{"formula": "InSbSSe2", "case": "neutral selenium monovacancy (VSe) (next to 3 Sb) in a sheet, 35-atom cell", "xc": "DFT-r2SCAN", "remark": "doubtful", "E_vac − E_CBM [eV]": 4.40}
{"formula": "MgFe6Ge4", "case": "(0001) film, about 13 Å thick (on the ordered crystal's own axes), with Sn for the outermost Ge", "xc": "PBEsol+DMFT", "largest paramagnetic-state d-shell local moment at long times [Bohr magnetons]": 1.609, "largest instantaneous d-electron local moment [Bohr magnetons]": 2.239, "QP mass enhancement": 3.411}
{"formula": "SrSeO3", "sg": "Pnma, No. 62", "case": "zirconium-for-selenium substitution (ZrSe), 1 in 8", "xc": "DFT (LDA)", "remark": "doubtful: it includes the strain energy of another functional's geometry", "ΔE_sub [eV]": -5.27}
{"formula": "GdInO3", "sg": "P6_3cm, No. 185", "xc": "PBEsol+SOC", "calculated largest energy gap near the Fermi level [eV]": 1.719, "calculated HOMO-LUMO gap [eV]": 1.719}
{"formula": "CaAlSi", "sg": "I4_1md, No. 109", "case": "gallium-for-silicon substitution (GaSi), 1 in 10", "xc": "DFT-HSE06", "DOS near E_F (about ±0.4 eV) [states/eV per atom]": 0.301}
{"formula": "La3Zn8In3", "sg": "C2/m, No. 12", "case": "neutral interstitial oxygen (O(i)), 28-atom cell, from the pure elements", "xc": "DFT-HSE06", "remark": "doubtful: it includes the strain energy of another functional's geometry", "energy of formation [eV]": -2.69}
{"formula": "ScPt6Zn", "sg": "P4/mmm, No. 123", "case": "gallium-for-zinc substitution (GaZn), 1 in 4", "xc": "DFT-r2SCAN", "DOS near E_F (about ±0.4 eV) [states/eV per atom]": 0.625}
{"formula": "Au2In6Sn", "sg": "P-3m1", "case": "neutral Sn vacancy, 36-atom cell, from the pure elements", "xc": "DFT-r2SCAN", "remark": "doubtful", "energy of formation [eV]": 0.57}
{"formula": "MnFePt2Ni7", "sg": "Cm, No. 8", "xc": "DFT-r2SCAN", "magnetization M [μB per atom]": 1.15}
{"formula": "KHfO3", "sg": "C2/m, No. 12", "xc": "DFT-PBEsol", "remark": "doubtful", "effective mass of electrons [mₑ]": 2.32}
{"formula": "Sr2ScGaO5", "sg": "Cm, No. 8", "case": "lead-for-gallium substitution (PbGa), 1 in 4", "xc": "DFT-r2SCAN", "unit cell dimension a [Å]": 8.301, "lattice parameter b [Å]": 15.41, "cell parameter along the c axis [Å]": 5.776, "average distance from the dopant site to its 4 nearest neighbors [Å]": 2.195, "relative change in volume per atom [%]": 3.187}
{"formula": "ScTi4In5 (101)", "sg": "P4/mmm, No. 123", "case": "11.9 Å film", "xc": "DFT-PBEsol", "surface formation energy [J m⁻²]": 1.54}
{"formula": "NbVFe2", "sg": "P4/mmm, No. 123", "xc": "r2SCAN+rVV10", "remark": "doubtful", "DOS near E_F (about ±0.4 eV) [states/eV per atom]": 0.809, "spin polarisation of the electronic states near the Fermi level [%]": 17.36, "maximum local spin moment [Bohr magnetons]": 2.234}
{"formula": "CsInBr3", "sg": "P-1", "case": "(010) surface, 22.5 Å film", "xc": "DFT-HSE06", "surface formation energy [J m⁻²]": 0.09}
{"formula": "V3Ru2Fe2", "case": "(0001) thin film, about 12 Å thick (on the ordered crystal's own axes), with Ni for the outermost Fe", "xc": "DFT-r2SCAN", "remark": "doubtful: the cells may be in different spin or electronic states, so their differences needn't come from the stated change", "magnetization M [μB per atom]": 0.52}
{"formula": "ZrIn2Al (100)", "sg": "I4/mmm, No. 139", "case": "10.3 Å film", "xc": "SCAN+rVV10", "remark": "doubtful: it includes the strain energy of another functional's geometry", "surface formation energy [J m⁻²]": 1.55}
{"formula": "La2O3", "sg": "R-3c", "xc": "DFT-PBEsol", "V/N [Å3/atom]": 17.1, "measured": "La2O3 (Ia-3): volume 18.62 Å³/atom (diffraction)"}
{"formula": "CuAgIrBr6", "sg": "R3", "xc": "r2SCAN+D3(BJ)", "ΔH_f [eV atom⁻¹]": -0.56}
{"formula": "SrZnBiH", "sg": "P3m1, No. 156", "xc": "DFT-PBEsol", "bulk modulus B [GPa]": 43}
{"formula": "Al2Se3 (110)", "sg": "Imm2, No. 44", "case": "10.9 Å film", "xc": "TASK", "valence band maximum below the vacuum level [eV]": 6.72}
{"formula": "AuCu4Mg2Zn2", "sg": "Imm2, No. 44", "xc": "DFT-HSE06", "ΔH_f [eV atom⁻¹]": -0.14}
{"formula": "ordered GaSe0.75S0.25", "sg": "Cm, No. 8", "case": "atomically thin sheet, 2 layers", "xc": "PBEsol+D3", "remark": "doubtful", "valence band maximum below the vacuum level [eV]": 5.66}
{"formula": "SrRh2SiGe", "sg": "I4mm, No. 107", "case": "neutral germanium monovacancy (VGe), 25-atom cell", "xc": "DFT-PBEsol", "DOS near E_F (about ±0.4 eV) [states/eV per atom]": 0.406}
{"formula": "ScAu3 (100)", "sg": "Pmmn, No. 59", "case": "7.2 Å film", "xc": "DFT-r2SCAN", "calculated energy band gap [eV]": 0.00}